Calculated properties

We ran PBE+D3 on tetragonal In2GaP3 [I-4m2] and found that its theoretical band gap is 0.7 eV.
When the (110) surface of BaSrCa8 [P4/m] (12.4 Å film) is calculated with DFT-PBEsol, the theoretical band gap is 0.0 eV.
We ran DFT-PBEsol on rhombohedral GaAlO3 (0001) [R-3] (8.8 Å film) and found that its theoretical band gap is 3.7 eV. As measured, GaAlO3 (alloy, R-3c) has a band gap of 6.45 eV (film, XPS energy-loss onset).
We ran DFT-PBE on trigonal InBPAs (11-20) [P3m1] (7.4 Å film) and found that its theoretical band gap is 0.7 eV.
When α-Ga2O3 [R-3c] is calculated with HSE06@PBE, the theoretical band gap is 4.4 eV. Experiment gives it a band gap of 5.1 eV (α, corundum).
We ran hybrid DFT (HSE06) on trigonal CdHg2S3 (11-20) [P3m1] (8.5 Å film) and found that its theoretical band gap is 1.7 eV.
When rhombohedral ordered Zr0.5Ti0.5C (11-20) [R-3m] (4.8 Å film) is calculated with DFT (LDA), the theoretical band gap is 0.0 eV.
When zinc-blende aluminum monophosphide (110) [F-43m] (9.7 Å film) is calculated with HSE03, the theoretical band gap is 1.6 eV. When bulk AlP (F-43m) is measured, the band gap is 2.45 eV (300 K).